First-principles data

formula & symmetry & case & functional & remark & highest Γ-point phonon frequency [cm⁻¹] & observed \\
\hline
magnesium aluminium oxide spinel & - & -1% uniaxial strain along [001] & GGA-PBEsol & without LO-TO splitting & 748 & unstrained MgAl2O4 (cubic spinel, Fd-3m): highest zone-centre phonon = 782 cm⁻¹ (single crystal, Raman spectroscopy) \\
Ge1 Li1 Zn1 & P6$_{3}$mc & - & GGA-PBEsol & without LO-TO splitting & 322 & - \\
SiGe & R-3m & - & PET-OMAD-S (machine-learned potential) & without LO-TO splitting & 479 & Si0.5Ge0.5 (diamond-type random alloy, Fd-3m): highest zone-centre phonon = 490 cm⁻¹ (film, 300 K, Raman scattering) \\
A15 W$_{3}$Si & - & - & PET-OMAD-S (machine-learned potential) & without LO-TO splitting & 323 & - \\
B20 PtAl & P2$_{1}$3 & at 7.5 GPa & PET-OMAD-S (machine-learned potential) & without LO-TO splitting & 363 & - \\
Cd2 S1 Se1 & P-4m2 & +1% uniaxial strain along [001] & GGA-PBEsol & without LO-TO splitting & 251 & - \\
HfWN2 & P-6m2 & - & SevenNet-0 (machine-learned potential) & without LO-TO splitting & 725 & - \\
rock salt lanthanum monosulphide & - & -1.6% biaxial strain in the (001) plane & PET-OMat-S (machine-learned potential) & without LO-TO splitting & 273 & - \\
6H-carborundum & P6$_{3}$mc & +1.5% uniaxial strain along [0001] & GGA-PBEsol & without LO-TO splitting & 913 & unstrained SiC (3-layer polytype, F-43m): highest zone-centre phonon = 795 cm⁻¹ (Raman) \\
rock-salt NaCl & Fm-3m & - & SevenNet-0+D3(BJ) (machine-learned potential) & without LO-TO splitting & 170 & NaCl (Fm-3m): highest zone-centre phonon = 164 cm⁻¹ (film, far-infrared transmission) \\
B1 Ga1 P2 & P3m1 & at 6 GPa & GGA-PBEsol & without LO-TO splitting & 738 & - \\
Cd1 S3 Zn2 & I-4m2 & - & PET-OMAD-S (machine-learned potential) & without LO-TO splitting & 314 & - \\
half-Heusler LuPdSb & - & - & GGA-PBEsol & without LO-TO splitting & 161 & - \\
TiSi2C3 & I-4m2 & - & PET-OMat-S (machine-learned potential) & without LO-TO splitting & 792 & - \\
Mg1 O2 Zn1 & R-3m & +1.6% uniaxial strain along [1-100] & PET-OMAD-S (machine-learned potential) & without LO-TO splitting & 529 & - \\
Pb2SnS2Se & I4/mmm & -0.75% biaxial strain in the (001) plane & GGA-PBEsol & without LO-TO splitting & 162 & - \\